First-principles data

Within PBEsol, Nb2H (space group C2/m) is found to have a Poisson's ratio (Voigt–Reuss–Hill average) of 0.381, a polycrystalline P-wave velocity of 5.638 km s⁻¹, a transverse sound velocity vt of the polycrystalline aggregate of 2.472 km s⁻¹ and a Debye temperature from elastic constants of 358.1 K.

Within PET-OMAD-S (machine-learned potential), PdAl (space group R3̄m) is found to have a Poisson's ratio (Voigt–Reuss–Hill average) of 0.344, a polycrystalline P-wave velocity of 5.343 km s⁻¹, a transverse sound velocity vt of the polycrystalline aggregate of 2.605 km s⁻¹ and a Debye temperature from elastic constants of 360.8 K.

ZnHfF₆ (space group Fm3̄m) was studied in PBEsol, where its Poisson's ratio (Voigt–Reuss–Hill average) equals 0.339, its polycrystalline P-wave velocity equals 5.394 km s⁻¹, its transverse sound velocity vt of the polycrystalline aggregate equals 2.663 km s⁻¹ and its Debye temperature from elastic constants equals 352.5 K.

Ti6PtAl (space group Pm-3) was studied in PBEsol, where its Poisson's ratio (Voigt–Reuss–Hill average) equals 0.345, its polycrystalline P-wave velocity equals 5.535 km s⁻¹, its transverse sound velocity vt of the polycrystalline aggregate equals 2.690 km s⁻¹ and its Debye temperature from elastic constants equals 359.0 K.

Within HSEsol, MgYPd₄ (space group F4̄3m) is found to have a Poisson's ratio (Voigt–Reuss–Hill average) of 0.332, a polycrystalline P-wave velocity of 4.882 km s⁻¹, a transverse sound velocity vt of the polycrystalline aggregate of 2.449 km s⁻¹ and a Debye temperature from elastic constants of 316.4 K.

Within LDA, B2 ScRu (space group Pm3̄m) is found to have a Poisson's ratio (Voigt–Reuss–Hill average) of 0.340, a polycrystalline P-wave velocity of 5.647 km s⁻¹, a transverse sound velocity vt of the polycrystalline aggregate of 2.781 km s⁻¹ and a Debye temperature from elastic constants of 373.2 K.

Cs₂SrOsO₆ (space group Fm3̄m) was studied in PBEsol, where its Poisson's ratio (Voigt–Reuss–Hill average) equals 0.280, its polycrystalline P-wave velocity equals 4.491 km s⁻¹, its transverse sound velocity vt of the polycrystalline aggregate equals 2.481 km s⁻¹ and its Debye temperature from elastic constants equals 323.4 K.

Ba₃AlO (space group Pm3̄m) was studied in LDA, where its Poisson's ratio (Voigt–Reuss–Hill average) equals 0.288, its polycrystalline P-wave velocity equals 3.676 km s⁻¹, its transverse sound velocity vt of the polycrystalline aggregate equals 2.006 km s⁻¹ and its Debye temperature from elastic constants equals 212.9 K.

Au₃Zn (space group Pm3̄m) was studied in HSE06, where its Poisson's ratio (Voigt–Reuss–Hill average) equals 0.417, its polycrystalline P-wave velocity equals 3.236 km s⁻¹, its transverse sound velocity vt of the polycrystalline aggregate equals 1.222 km s⁻¹ and its Debye temperature from elastic constants equals 161.2 K.

Within PBEsol, Ba2RuTlO6 (space group Fm-3m) (remark: not the ground state) is found to have a Poisson's ratio (Voigt–Reuss–Hill average) of 0.308, a polycrystalline P-wave velocity of 5.207 km s⁻¹, a transverse sound velocity vt of the polycrystalline aggregate of 2.743 km s⁻¹ and a Debye temperature from elastic constants of 376.3 K.

Cs₂KIrO₆ (space group Fm3̄m) was studied in PBEsol, where its Poisson's ratio (Voigt–Reuss–Hill average) equals 0.286, its polycrystalline P-wave velocity equals 3.489 km s⁻¹, its transverse sound velocity vt of the polycrystalline aggregate equals 1.911 km s⁻¹ and its Debye temperature from elastic constants equals 242.8 K.

Within PBEsol, SrCaPdGa (space group Amm2) is found to have a Poisson's ratio (Voigt–Reuss–Hill average) of 0.293, a polycrystalline P-wave velocity of 3.482 km s⁻¹, a transverse sound velocity vt of the polycrystalline aggregate of 1.884 km s⁻¹ and a Debye temperature from elastic constants of 209.6 K.

Within HSE06, Ba2TiTaO6 (space group Fm-3m) is found to have a Poisson's ratio (Voigt–Reuss–Hill average) of 0.258, a polycrystalline P-wave velocity of 6.545 km s⁻¹, a transverse sound velocity vt of the polycrystalline aggregate of 3.740 km s⁻¹ and a Debye temperature from elastic constants of 524.2 K.

TaMnFeSn (space group F-43m) was studied in optPBE-vdW, where its Poisson's ratio (Voigt–Reuss–Hill average) equals 0.270, its polycrystalline P-wave velocity equals 5.484 km s⁻¹, its transverse sound velocity vt of the polycrystalline aggregate equals 3.077 km s⁻¹ and its Debye temperature from elastic constants equals 417.5 K.

Within PBEsol, Nb2TaMo (space group C2/m) is found to have a Poisson's ratio (Voigt–Reuss–Hill average) of 0.398, a polycrystalline P-wave velocity of 4.893 km s⁻¹, a transverse sound velocity vt of the polycrystalline aggregate of 2.017 km s⁻¹ and a Debye temperature from elastic constants of 264.9 K.

Within PET-OMAD-S (machine-learned potential), cubic barium fluoride (started as C2/m) is found to have a Poisson's ratio (Voigt–Reuss–Hill average) of 0.345, a polycrystalline P-wave velocity of 4.324 km s⁻¹, a transverse sound velocity vt of the polycrystalline aggregate of 2.104 km s⁻¹ and a Debye temperature from elastic constants of 261.8 K. Experimentally, BaF2 (Fm-3m) has a Poisson's ratio of 0.31 (fluorite), a longitudinal speed of sound of 4.342 km/s (fluorite, 298 K, Hill average, pulse superposition), a transverse speed of sound of 2.284 km/s (fluorite, 298 K, Hill average, pulse superposition) and a Debye temperature of 282 K (from elastic constants, ultrasonic elastic constants at low temperature).

Ni2PdO4 (space group Cmmm) was studied in PBEsol (remark: not the ground state), where its Poisson's ratio (Voigt–Reuss–Hill average) equals 0.329, its polycrystalline P-wave velocity equals 5.014 km s⁻¹, its transverse sound velocity vt of the polycrystalline aggregate equals 2.530 km s⁻¹ and its Debye temperature from elastic constants equals 387.4 K.

AgSF₆ (space group Fm3̄m) was studied in LDA, where its Poisson's ratio (Voigt–Reuss–Hill average) equals 0.406.

TaCu (space group Pmmn) was studied in PBEsol, where its Poisson's ratio (Voigt–Reuss–Hill average) equals 0.327, its polycrystalline P-wave velocity equals 4.628 km s⁻¹, its transverse sound velocity vt of the polycrystalline aggregate equals 2.345 km s⁻¹ and its Debye temperature from elastic constants equals 319.0 K.

Sc₃SnO (space group Pm3̄m) was studied in vdW-DF3-opt2, where its Poisson's ratio (Voigt–Reuss–Hill average) equals 0.349, its polycrystalline P-wave velocity equals 5.448 km s⁻¹, its transverse sound velocity vt of the polycrystalline aggregate equals 2.624 km s⁻¹ and its Debye temperature from elastic constants equals 340.4 K.

Ti₆ZnSi (space group Pm3̄) was studied in PBEsol, where its Poisson's ratio (Voigt–Reuss–Hill average) equals 0.273, its polycrystalline P-wave velocity equals 6.582 km s⁻¹, its transverse sound velocity vt of the polycrystalline aggregate equals 3.675 km s⁻¹ and its Debye temperature from elastic constants equals 490.8 K.

ZrAuAg₂ (space group Pmm2) was studied in PBEsol, where its Poisson's ratio (Voigt–Reuss–Hill average) equals 0.377, its polycrystalline P-wave velocity equals 3.876 km s⁻¹, its transverse sound velocity vt of the polycrystalline aggregate equals 1.724 km s⁻¹ and its Debye temperature from elastic constants equals 221.0 K.

magnesium iron hydride (space group Fm3̄m) (at 20 GPa) was studied in PBEsol, where its Poisson's ratio (Voigt–Reuss–Hill average) equals 0.250, its polycrystalline P-wave velocity equals 9.076 km s⁻¹, its transverse sound velocity vt of the polycrystalline aggregate equals 5.238 km s⁻¹ and its Debye temperature from elastic constants equals 954.8 K.

Within PBEsol, Cu₃AsSe₄ (space group P4̄3m) is found to have a Poisson's ratio (Voigt–Reuss–Hill average) of 0.370, a polycrystalline P-wave velocity of 4.189 km s⁻¹, a transverse sound velocity vt of the polycrystalline aggregate of 1.902 km s⁻¹ and a Debye temperature from elastic constants of 231.4 K. Experimentally, Cu3AsSe4 (I-42m) has a longitudinal speed of sound of 3.5 km/s (298 K, ultrasound) and a transverse speed of sound of 2.1 km/s (298 K, ultrasound). Experimentally, Cu3AsSe4 (sphalerite, F-43m) has a Debye temperature of 169 K.

Within HSE06, ScRuNiAl (space group F4̄3m) is found to have a Poisson's ratio (Voigt–Reuss–Hill average) of 0.250, a polycrystalline P-wave velocity of 6.593 km s⁻¹, a transverse sound velocity vt of the polycrystalline aggregate of 3.805 km s⁻¹ and a Debye temperature from elastic constants of 521.1 K.

LiInCu₄ (space group F4̄3m) was studied in PBEsol, where its Poisson's ratio (Voigt–Reuss–Hill average) equals 0.341, its polycrystalline P-wave velocity equals 4.533 km s⁻¹, its transverse sound velocity vt of the polycrystalline aggregate equals 2.224 km s⁻¹ and its Debye temperature from elastic constants equals 311.1 K.

Within HSE06, PbNbO₃ (space group Pm3̄m) is found to have a Poisson's ratio (Voigt–Reuss–Hill average) of 0.435.

Mn2OsSi (space group Pmmm) was studied in PBEsol (remark: doubtful), where its Poisson's ratio (Voigt–Reuss–Hill average) equals 0.266, its polycrystalline P-wave velocity equals 6.300 km s⁻¹, its transverse sound velocity vt of the polycrystalline aggregate equals 3.558 km s⁻¹ and its Debye temperature from elastic constants equals 515.5 K.

Fe₃CoNi (space group Cmcm) was studied in PBEsol, where its Poisson's ratio (Voigt–Reuss–Hill average) equals 0.352, its polycrystalline P-wave velocity equals 5.756 km s⁻¹, its transverse sound velocity vt of the polycrystalline aggregate equals 2.751 km s⁻¹ and its Debye temperature from elastic constants equals 415.2 K.

Within PBEsol, V₆IrNi (space group Pm3̄) is found to have a Poisson's ratio (Voigt–Reuss–Hill average) of 0.293, a polycrystalline P-wave velocity of 6.559 km s⁻¹, a transverse sound velocity vt of the polycrystalline aggregate of 3.549 km s⁻¹ and a Debye temperature from elastic constants of 504.5 K.

TaZrMo4 (space group F-43m) was studied in HSE06, where its Poisson's ratio (Voigt–Reuss–Hill average) equals 0.353, its polycrystalline P-wave velocity equals 5.662 km s⁻¹, its transverse sound velocity vt of the polycrystalline aggregate equals 2.699 km s⁻¹ and its Debye temperature from elastic constants equals 348.9 K.

LiAlSn (space group F-43m) (on the lattice of LiAlGe) was studied in AM05, where its Poisson's ratio (Voigt–Reuss–Hill average) equals 0.326, its polycrystalline P-wave velocity equals 5.782 km s⁻¹, its transverse sound velocity vt of the polycrystalline aggregate equals 2.936 km s⁻¹ and its Debye temperature from elastic constants equals 374.5 K.